DFT results

PET-OMat-S (machine-learned potential) run on Cu3Ge (P-6m2), -0.75% biaxial strain in the (0001) plane finished: average volume per atom = 13.2 Å^3/atom
PBE run on trigonal ZnMgO2 (No. 156), +0.8% uniaxial strain along [0001] finished: a-axis lattice constant = 3.292 Å, lattice constant c = 5.249 Å, theoretical density = 4.101 g/cm^3, average nearest-neighbor distance = 1.997 Å, shortest bond length from Mg to its first coordination sphere = 1.986 Å, longest center-to-vertex distance in the Mg coordination polyhedron = 2.006 Å
vdW-DF-cx run on trigonal SnW2TaSe3S5 (No. 156), +0.8% biaxial strain in the (0001) plane finished: calculated E_g = 0.00 eV
PBE run on rhombohedral GaInAl2O6 (No. 146), -2% biaxial strain in the (0001) plane finished: electron effective mass m* = 0.31 m_e
RPBE run on cubic PbTiO3 (Pm-3m) finished: calculated E_g = 1.65 eV
r²SCAN run on monoclinic Sn3CuAu2 (No. 12) finished: shortest bond length from Au to its first coordination sphere = 2.611 Å, longest center-to-vertex distance in the Au coordination polyhedron = 2.956 Å
LDA run on tetragonal NBT (NaBiTi2O6) (No. 99) (remark: doubtful: it includes the strain energy of another functional's geometry) finished: ΔE_f = -2.72 eV/atom
PBEsol run on hexagonal Ga10SrBa (No. 191) finished: DOS within ~0.4 eV of E_F = 0.378 states/eV per atom
EAM (force field) run on cubic NiW2 (No. 225) finished: longitudinal wave velocity of the polycrystalline aggregate = 4.213 km s⁻¹, S-wave velocity of the polycrystalline material = 1.699 km s⁻¹, elastic Debye temperature θ_D = 223.2 K
PET-MAD-S 1.6 (machine-learned potential) run on trigonal PbGe5C6 (No. 156) finished: G_Hill = 123.0 GPa, polycrystalline Young's modulus (Hill) = 294.7 GPa, C11 = 338.6 GPa, C12 = 84.58 GPa, C13 = 55.85 GPa, C33 = 395.6 GPa
PBE run on trigonal CdGeSb2Se5 (No. 156) finished: calculated min. direct gap = 0.225 eV
r²SCAN run on monoclinic NbTaSe5 (No. 6) finished: theoretical density = 5.580 g/cm^3, average nearest-neighbor distance = 2.505 Å, a-axis lattice constant = 5.147 Å, lattice parameter b = 4.990 Å, lattice constant c = 8.164 Å, β angle of the conventional unit cell = 108.4 deg
WC run on tetragonal caesium silver antimony iodide (Cs2AgSbI6) (No. 123), +3.6% biaxial strain in the (100) plane, other dimensions held (remark: doubtful) finished: total energy per atom referenced to zero strain = 13.68 meV atom⁻¹
PET-OMAD-S (machine-learned potential) run on tetragonal Zr4CP4 (No. 139) finished: ΔE_f = -0.57 eV/atom
PET-OMat-S (machine-learned potential) run on orthorhombic GeBi2S2Te2 (No. 44) finished: lowest zone-centre optic mode frequency (negative when imaginary) = -99.70 cm^-1
PBEsol run on trigonal PdNa2C2 (No. 164) (remark: without LO-TO splitting) finished: highest-frequency Γ mode without LO–TO splitting = 1845 cm^-1 [measured: highest zone-centre phonon = 1862 cm⁻¹ (powder, Raman)]
PBEsol run on tetragonal ReCaBa2S6 (No. 87), -3% uniaxial strain along [001] finished: DOS within ~0.2 eV of E_F = 0.482 states/eV per atom, total energy per atom referenced to zero strain = 5.637 meV atom⁻¹, longitudinal stress in uniaxial tension (+) or compression (−) = -2.570 GPa
PBEsol run on tetragonal GaScLaN3 (No. 107), on the lattice of YScGaN3 finished: calculated E_g = 0.19 eV
PBE run on orthorhombic WTaCN (No. 25) finished: average volume per atom = 10.8 Å^3/atom
rev-vdW-DF2 run on monoclinic WCu2S2Se2 (No. 3), +4.5% uniaxial strain along [010], other dimensions held finished: total energy per atom referenced to zero strain = 11.12 meV atom⁻¹
PBEsol run on tetragonal LaCa2CP (No. 99), at 2 GPa finished: calculated E_g = 0.00 eV
PET-OMat-S (machine-learned potential) run on CoNi3Al4 (P4/mmm), -0.75% biaxial strain in the (001) plane finished: total energy per atom referenced to zero strain = 0.571 meV atom⁻¹, average in-plane stress (tensile positive) = -1.001 GPa
MEAM (force field) run on rock-salt TiN (Fm-3m), -0.75% biaxial strain in the (001) plane finished: lowest zone-centre optic mode frequency (negative when imaginary) = 453.1 cm^-1
MACE-MPA-0 (machine-learned potential) run on monoclinic SnSi11 (No. 8) finished: B_0 = 85 GPa